Relaxed structures from a DFT study of Ir on Al's site in Y3Al5O12 (Ia-3d)

They can include metastable forms and reference structures, such as a clean host or a free molecule. Learned potentials proposed many of the starting structures, and made any amorphous part.

A periodic cell (Al19IrO48Y12, charge -3, net moment 1 μB), relaxed in DD-RSH-CAM with forces of up to 0.14 eV/Å left:
80
Lattice="6.0052 6.0052 -6.0052 6.0052 6.0052 6.0052 6.0052 -6.0052 -6.0052" pbc="T T T"
O 11.636 0.76 -10.013
Al 14.99 2.986 -9.021
Al 10.506 0.016 -8.946
O 13.228 2.4 -8.657
O 9.338 1.203 -8.364
Al 12.045 3.007 -7.525
O 8.453 3.398 -7.204
O 7.799 -0.4 -6.593
O 11.445 1.787 -6.415
O 12.633 4.203 -6.36
O 7.007 -3.899 -6.271
Al 9.015 -1.535 -6.026
Y 8.988 1.501 -6.017
Al 9.104 4.506 -5.998
Y 15.071 4.492 -5.935
O 6.655 1.757 -5.655
O 10.227 -0.363 -5.482
O 13.838 6.391 -5.321
O 8.087 5.63 -5.225
O 8.538 -2.627 -4.779
O 14.428 2.614 -4.759
O 9.651 3.315 -4.837
Y 5.961 -3.021 -4.516
Al 5.977 2.907 -4.493
Y 12.021 2.982 -4.5
O 12.381 0.643 -4.271
O 6.338 -0.549 -4.215
O 11.637 5.423 -4.222
O 8.652 1.199 -3.646
O 15.382 4.79 -3.526
O 9.403 7.228 -3.543
O 7.207 3.533 -3.392
O 4.81 2.335 -3.298
O 13.205 8.409 -3.3
Y 10.499 -0.156 -3.126
Y 7.496 6.005 -3.123
Y 4.513 0.006 -2.966
Al 7.527 -0.006 -3.025
Al 2.984 2.975 -2.955
Al 9.021 2.992 -3.026
Al 10.503 5.987 -2.995
Y 13.501 6.009 -2.994
O 10.795 2.523 -2.733
O 4.799 -2.401 -2.615
O 8.561 -1.304 -2.582
O 13.201 3.587 -2.635
O 2.619 1.19 -2.416
O 9.349 4.794 -2.433
O 6.438 0.586 -1.779
O 5.666 5.361 -1.783
O 11.643 6.564 -1.792
Y 6.044 3.008 -1.489
Al 11.966 2.973 -1.458
Y 11.972 9.096 -1.461
O 8.397 2.688 -1.211
O 3.635 3.348 -1.215
O 9.535 8.649 -1.227
O 9.695 0.194 -1.085
O 4.304 -0.374 -0.642
O 7.809 6.366 -0.577
O 11.371 4.26 -0.365
Ir 11.374 0.875 -0.302
Al 6.075 -0.001 0
Al 9.063 1.537 -0.014
Y 9.029 4.52 -0.008
Al 6.03 6.017 -0.032
Al 12.007 6.003 -0.007
Al 9.003 7.523 -0.004
Y 3.056 1.474 0.087
O 5.486 1.786 0.371
O 6.592 4.221 0.405
O 11.205 9.959 0.413
O 10.228 6.416 0.575
O 9.426 2.73 1.277
Al 6.037 2.987 1.534
O 8.697 4.846 2.39
O 4.776 3.524 2.619
Al 7.501 6 2.94
Al 8.977 3.038 3.024
O 6.362 5.171 3.907

A periodic cell (Al19IrO48Y12, charge -4), relaxed in DD-RSH-CAM with forces of up to 0.19 eV/Å left:
80
Lattice="6.0052 6.0052 -6.0052 6.0052 6.0052 6.0052 6.0052 -6.0052 -6.0052" pbc="T T T"
O 11.575 0.749 -9.889
Al 10.481 -0.021 -8.86
O 13.229 2.4 -8.684
O 9.306 1.18 -8.321
Al 12.039 2.998 -7.557
O 8.44 3.393 -7.222
O 7.793 -0.413 -6.587
O 11.447 1.784 -6.429
O 12.623 4.201 -6.383
O 7.1 -3.792 -6.295
Al 9.023 -1.532 -6.018
Y 8.981 1.498 -6.009
Al 9.071 4.522 -6.028
Y 15.047 4.46 -5.933
O 6.657 1.746 -5.647
O 10.227 -0.349 -5.473
O 13.865 6.387 -5.338
O 8.076 5.645 -5.224
O 9.591 3.326 -4.882
O 8.614 -2.61 -4.757
O 14.424 2.594 -4.751
Y 5.862 -3.148 -4.586
Al 5.966 2.895 -4.488
Y 12.015 2.992 -4.527
O 6.344 -0.534 -4.213
O 12.37 0.644 -4.248
O 11.626 5.437 -4.237
O 8.663 1.206 -3.618
O 9.406 7.237 -3.55
O 15.38 4.774 -3.508
O 7.191 3.533 -3.393
O 4.812 2.324 -3.288
O 13.211 8.391 -3.309
Y 7.466 6.041 -3.122
Al 8.989 -3.007 -3.017
Y 10.524 -0.111 -3.032
Y 4.516 -0.012 -2.977
Al 7.532 -0.011 -3.025
Al 8.996 3.039 -3.049
Al 10.486 5.984 -2.998
Y 13.496 5.999 -3.008
Al 2.979 2.972 -2.945
O 10.755 2.756 -2.826
O 13.209 3.611 -2.67
O 4.778 -2.413 -2.625
O 8.56 -1.3 -2.541
O 2.639 1.187 -2.418
O 9.288 4.843 -2.418
O 6.439 0.584 -1.778
O 11.639 6.56 -1.799
O 5.664 5.313 -1.731
Y 6.049 3 -1.478
Al 11.94 2.995 -1.514
Y 11.97 9.07 -1.453
O 8.416 2.672 -1.216
O 3.65 3.358 -1.215
O 9.516 8.624 -1.226
O 9.777 0.117 -0.997
O 4.298 -0.374 -0.654
Ir 11.542 0.947 -0.553
O 7.793 6.361 -0.548
O 11.348 4.28 -0.377
Al 9.17 1.518 -0.054
Al 6.083 0.005 -0.006
Y 9.026 4.509 -0.013
Al 6.02 6.004 -0.003
Al 12.008 5.982 0
Al 8.995 7.508 0.006
Y 3.067 1.491 0.097
O 5.494 1.787 0.376
O 6.599 4.211 0.425
O 11.187 9.93 0.415
O 10.225 6.413 0.581
O 9.448 2.696 1.277
Al 6.034 2.987 1.549
O 8.684 4.844 2.38
O 4.792 3.526 2.652
Al 8.968 3.03 3.024
Al 7.494 6.013 2.97
O 6.415 5.106 3.934
